First-principles data

HSE06@PBE run on monoclinic Ga3AlO6 in Cm, +2.4% strain applied along the [100] axis finished: computed min. direct gap = 4.426 eV; vs experiment: Al0.5Ga1.5O3 (alloy, monoclinic beta, C2/m): band gap 5.15 eV (film, XPS energy loss onset)
DFT (PBE) run on θ-TaN finished: volume per atom = 10.9 Å^3/atom; vs experiment: volume 10.78 Å³/atom (diffraction)
SevenNet-0 (machine-learned potential) run on orthorhombic AuInZr2O6 in Pmm2 finished: lowest zone-center optical phonon frequency (negative if imaginary) = -52.09 1/cm
WC run on MgCdZn2S4 in Amm2, +3.6% biaxial strain in the (010) plane, other dimensions held finished: m_h* (harmonic average over directions) = 0.413 m0
DFT (PBE) run on tetragonal K2HgO2 in I4/mmm finished: volume per atom = 21.7 Å^3/atom; vs experiment: volume 21.47 Å³/atom (diffraction)
SevenNet-l3i5 (machine-learned potential) run on trigonal MgZn2O3 in P3m1, P3m1 chemical order, 33% hetero-pairs finished: ΔE_f = -1.84 eV per atom
MACE-MPA-0+D3(BJ) (machine-learned potential) run on monoclinic In6Ga2Te3Se5 in Pm, ε_biax = +2% in the (001) plane finished: strain energy per atom = 5.196 meV atom⁻¹, avg. in-plane stress (+ = tension) = 1.314 GPa
MACE-MPA-0 (machine-learned potential) run on Sr2TiPbO6 in Fm-3m finished: G_H = 68.91 GPa, aggregate Young's modulus Y (VRH) = 177.4 GPa, elastic tensor component C11 = 253.3 GPa, elastic tensor component C12 = 81.73 GPa, elastic tensor component C44 = 59.51 GPa
DFT (PBE) run on cubic Na2O in Fm-3m, +1.2% strain applied along the [111] axis finished: strain energy per atom = 0.347 meV atom⁻¹, uniaxial normal stress (compression negative) = 0.706 GPa
DFT (r2SCAN) run on cubic LiScCo4Se8 in F-43m finished: bulk modulus B = 78 GPa
DFT (PBE) run on orthorhombic CaSrTi2O6 in Pmm2, ε_biax = -1% in the (001) plane finished: volume per atom = 12.4 Å^3/atom
DFT (PBE) run on cubic Cu4SnP4 in P-43m finished: volume per atom = 18.7 Å^3/atom
optB88-vdW run on HfZrSn2Se8, sheet, -1.2% uniaxial strain along a shortest lattice vector (remark: doubtful) finished: strain energy per atom = 1.283 meV atom⁻¹
DFT (PBEsol) run on fluorite CdF2 finished: m_h* (harmonic average over directions) = 2.740 m0
MACE-MPA-0 (machine-learned potential) run on tetragonal BaSrO2 in P4/mmm (remark: without LO-TO splitting) finished: maximum zone-center phonon frequency (no LO-TO splitting) = 261 1/cm
DFT (PBEsol) run on trigonal PdPtTe2 in P-3m1, 3 GPa finished: mean density of states in a window of roughly ±0.2 eV centred on E_F = 0.514 states/eV per atom
EAM (force field) run on rhombohedral TiTa in R-3m finished: volume per atom = 17.7 Å^3/atom
DFT (PBE) run on orthorhombic Sr2HfTiO6 in Amm2 finished: average electron effective mass = 2.21 m0
DFT (PBEsol) run on hexagonal NiCu in P-6m2 finished: ΔE_f = 0.02 eV per atom
DFT (PBEsol) run on Zr2GeO6 in Immm finished: volume per atom = 10.3 Å^3/atom
PET-MAD-S 1.6 (machine-learned potential) run on TiO2-II in Pbcn finished: lowest zone-center optical phonon frequency (negative if imaginary) = 126.7 1/cm
DFT (PBE) run on tetragonal AgIn2 in I4/mmm, initially I4/mmm finished: mean density of states in a window of roughly ±0.2 eV centred on E_F = 0.435 states/eV per atom, mean Fermi speed = 11.46 10⁵ m/s
DFT (r2SCAN) run on SnGeSi14 in P-4m2 finished: average electron effective mass = 0.27 m0
EAM (force field) run on hexagonal TiCu in P-6m2, ε_biax = -1.6% in the (0001) plane (remark: doubtful: it relaxed to a cell whose proportions differ from the given one's by over 8%; without LO-TO splitting) finished: maximum zone-center phonon frequency (no LO-TO splitting) = 284 1/cm
PBE+U run on hexagonal GdCo2Al9 in P6/mmm finished: largest local magnetic moment (spin contribution) = 7.000 μ_B
DFT (PBE) run on orthorhombic KScNb2O6 in Amm2 finished: mean density of states in a window of roughly ±0.2 eV centred on E_F = 0.336 states/eV per atom
DFT (LDA) run on MgSnS2, freestanding sheet, +4% uniaxial strain along the shortest lattice vector (remark: doubtful) finished: electron affinity χ = 4.82 eV
DFT (LDA) run on cubic Ca2FeI6 in Fm-3m, using the Sr2FeI6 cell parameters finished: mean nearest-neighbor separation = 2.787 Å, average of the 12 shortest interatomic distances from the Ca site = 3.690 Å
DFT (PBEsol) run on hexagonal NdFeNi4 in P-6m2, -1.2% strain applied along the [0001] axis finished: volume per atom = 13.4 Å^3/atom
DFT (PBE) run on monoclinic ZrTi3O8 in Cm, ε_biax = +1.6% in the (100) plane finished: computed band gap = 2.76 eV
DFT (PBEsol) run on rhombohedral PbHgF3 in R3c finished: ΔE_f = -1.62 eV per atom
GFN1-xTB (tight binding) run on Ga5P3As2 in R3m, on the lattice of Al5P3As2 (remark: without LO-TO splitting) finished: maximum zone-center phonon frequency (no LO-TO splitting) = 376 1/cm